Calculated properties

- CsHf12N15 (P-62m, #189): r2SCAN net moment 0.00 μB per atom
- Ta6Nb5V3B8C8 (Cm, #8), (100)-oriented surface: r2SCAN (remark: on the first side of (100), O next to Nb, H to C and Nb) barrier to splitting gaseous H2O in r2SCAN 0.10 eV, barrier to splitting adsorbed H2O in r2SCAN 0.70 eV, transition-state energy for splitting H2O in r2SCAN 0.1 eV
- AlB2-type MnB2 (P6/mmm): r2SCAN volume 7.9 Å³ per atom [measured: volume 7.92 Å³/atom (diffraction)]
- Ba5Ru2O9I2 (P63mc, #186): r2SCAN+rVV10 net moment 0.00 μB per atom
- Na6Ba2SrTe6 (R-3, #148): PBEsol theoretical least direct gap 2.35 eV
- In3Al7Sb10 (Cm, #8): r2SCAN+rVV10 theoretical least direct gap 1.12 eV
- La4YAu2Bi (C2/m, #12): r2SCAN+rVV10 volume 30.1 Å³ per atom
- Nb2In4Al (P4/mbm, #127): r2SCAN net moment 0.00 μB per atom